{"formula": "orthorhombic ZnHg3S4 (zinc mercury sulfide)", "sg": "Amm2", "xc": "HSE06 hybrid DFT", "calculated band gap [eV]": 0.98}
{"formula": "NiAs-type beryllium telluride", "sg": "P6_3/mmc", "xc": "OFR2", "density of states N(E) averaged over approximately EF ± 0.2 eV [states/eV per atom]": 0.170, "average Fermi velocity [10⁵ m/s]": 5.303, "energy difference ΔE with respect to the zincblende phase [meV per atom]": 489.4}
{"formula": "tetragonal Mg2CdO3 (magnesium cadmium oxide)", "sg": "P4_2/mmc", "xc": "DFT (PBEsol)", "atomic volume [A^3/atom]": 16.4}
{"formula": "orthorhombic intermetallic ZrVCu", "sg": "Imma", "xc": "PET-OMat-S (machine-learned potential)", "remark": "without LO-TO splitting", "highest optical phonon frequency at Γ [cm⁻¹]": 275}
{"formula": "trigonal LaYO3 (lanthanum yttrium oxide)", "sg": "P3m1", "case": "under biaxial strain of -1.5% in the (0001) plane", "xc": "HSE06 hybrid DFT", "calculated band gap [eV]": 5.58}
{"formula": "tetragonal Rb2TiCl4Br2", "sg": "I4/m", "case": "lattice parameters set to Rb2ZrCl4Br2 values", "xc": "r2SCAN meta-GGA", "remark": "without LO-TO splitting", "highest optical phonon frequency at Γ [cm⁻¹]": 331}
{"formula": "tetragonal SrS2 (strontium disulfide)", "sg": "I4/mcm", "measured": "SrS2 (C2/c): band gap = 2.47 eV (nanostructure, diffuse reflectance)", "xc": "HSE06 hybrid DFT", "calculated band gap [eV]": 2.37}
{"formula": "orthorhombic intermetallic Y2MnCo2", "sg": "Immm", "xc": "HSE06 hybrid DFT", "remark": "doubtful", "formation enthalpy [eV/atom]": -0.14}